compound & space group & functional & result & experimental value \\
\hline
PdCr2O6 & Pnnm & r2SCAN+U & linear pressure coefficient of E$_{g}$ -3.5 meV/GPa; theoretical derivative of the band gap with respect to ln V 0.55 eV; theoretical slope of the minimum direct gap vs. ln(V/V$_{0}$) 0.14 eV; d ln μ/d ln V of the magnetic moment μ 0.61; bulk modulus 158 GPa & - \\
B$_{2}$AsP & I$\bar{4}$2d & r2SCAN & linear pressure coefficient of E$_{g}$ -5.7 meV/GPa; theoretical derivative of the band gap with respect to ln V 0.88 eV; theoretical slope of the minimum direct gap vs. ln(V/V$_{0}$) 1.16 eV; bulk modulus 155 GPa & - \\
orthorhombic Ba$_{2}$P$_{2}$O$_{7}$ & - & r2SCAN & linear pressure coefficient of E$_{g}$ 63.8 meV/GPa; theoretical derivative of the band gap with respect to ln V -3.74 eV; theoretical slope of the minimum direct gap vs. ln(V/V$_{0}$) -3.74 eV; bulk modulus 58.6 GPa & - \\
SrLaCuTe$_{3}$ & Cmcm & r2SCAN+rVV10 & linear pressure coefficient of E$_{g}$ -29.0 meV/GPa; theoretical derivative of the band gap with respect to ln V 1.13 eV; theoretical slope of the minimum direct gap vs. ln(V/V$_{0}$) 0.40 eV; bulk modulus 39.0 GPa & - \\
Ag$_{3}$NbS$_{4}$ & P$\bar{4}$3m & r2SCAN+rVV10 & linear pressure coefficient of E$_{g}$ -3.1 meV/GPa; theoretical derivative of the band gap with respect to ln V 0.08 eV; theoretical slope of the minimum direct gap vs. ln(V/V$_{0}$) 0.32 eV; bulk modulus 26.8 GPa & - \\
SrBi$_{2}$F$_{8}$ & C2/m & r2SCAN & linear pressure coefficient of E$_{g}$ 4.1 meV/GPa; theoretical derivative of the band gap with respect to ln V -0.32 eV; theoretical slope of the minimum direct gap vs. ln(V/V$_{0}$) -0.91 eV; bulk modulus 77.2 GPa & - \\
IrZnBa$_2$O$_6$ & No. 225 & r2SCAN & linear pressure coefficient of E$_{g}$ -5.2 meV/GPa; theoretical derivative of the band gap with respect to ln V 0.72 eV; theoretical slope of the minimum direct gap vs. ln(V/V$_{0}$) 0.72 eV; d ln μ/d ln V of the magnetic moment μ 0.15; bulk modulus 140 GPa & - \\
Y$_{2}$SiO$_{5}$ & Pnma & r2SCAN & linear pressure coefficient of E$_{g}$ 32.8 meV/GPa; theoretical derivative of the band gap with respect to ln V -5.25 eV; theoretical slope of the minimum direct gap vs. ln(V/V$_{0}$) -1.30 eV; bulk modulus 160 GPa & Y2SiO5 (C2/c): bulk modulus 108 GPa (polycrystal, impulse excitation) \\
SbPS$_{4}$ & P2$_{1}$/m & r2SCAN+rVV10 & linear pressure coefficient of E$_{g}$ -127 meV/GPa; theoretical derivative of the band gap with respect to ln V 2.32 eV; theoretical slope of the minimum direct gap vs. ln(V/V$_{0}$) 1.91 eV; bulk modulus 18.3 GPa & - \\
CsNaTiO$_{3}$ & Cmcm & r2SCAN & linear pressure coefficient of E$_{g}$ -1.7 meV/GPa; theoretical derivative of the band gap with respect to ln V 0.09 eV; theoretical slope of the minimum direct gap vs. ln(V/V$_{0}$) -0.36 eV; bulk modulus 55.2 GPa & - \\
wurtzite CuI & P63mc & r2SCAN+rVV10 & linear pressure coefficient of E$_{g}$ 65.4 meV/GPa; theoretical derivative of the band gap with respect to ln V -3.09 eV; theoretical slope of the minimum direct gap vs. ln(V/V$_{0}$) -3.09 eV; bulk modulus 47.2 GPa & CuI (F-43m): bulk modulus 36.6 GPa (powder, high-pressure neutron diffraction) \\
PdGeO$_{4}$ & C2/m & r2SCAN+rVV10 & linear pressure coefficient of E$_{g}$ 13.0 meV/GPa; theoretical derivative of the band gap with respect to ln V -0.64 eV; theoretical slope of the minimum direct gap vs. ln(V/V$_{0}$) -0.93 eV; bulk modulus 49.1 GPa & - \\
K$_{2}$Pt(IO$_{3}$)$_{6}$ & R$\bar{3}$ & r2SCAN & linear pressure coefficient of E$_{g}$ 10.2 meV/GPa; theoretical derivative of the band gap with respect to ln V -0.29 eV; theoretical slope of the minimum direct gap vs. ln(V/V$_{0}$) -0.55 eV; bulk modulus 28.7 GPa & - \\
Ge2SiSe6 & C2/c & r2SCAN+rVV10 & linear pressure coefficient of E$_{g}$ 5.8 meV/GPa; theoretical derivative of the band gap with respect to ln V -0.13 eV; theoretical slope of the minimum direct gap vs. ln(V/V$_{0}$) -0.13 eV; bulk modulus 22.3 GPa & - \\
CuFe$_{5}$O$_{8}$ & F$\bar{4}$3m & r2SCAN+U & linear pressure coefficient of E$_{g}$ -4.8 meV/GPa; theoretical derivative of the band gap with respect to ln V 0.88 eV; theoretical slope of the minimum direct gap vs. ln(V/V$_{0}$) 0.88 eV; d ln μ/d ln V of the magnetic moment μ 0.07; bulk modulus 183 GPa & - \\
Hf$_{3}$Pd$_{4}$Bi$_{2}$Sb$_{2}$ & I$\bar{4}$2m & r2SCAN & linear pressure coefficient of E$_{g}$ 18.3 meV/GPa; theoretical derivative of the band gap with respect to ln V -1.98 eV; theoretical slope of the minimum direct gap vs. ln(V/V$_{0}$) -1.78 eV; bulk modulus 109 GPa & - \\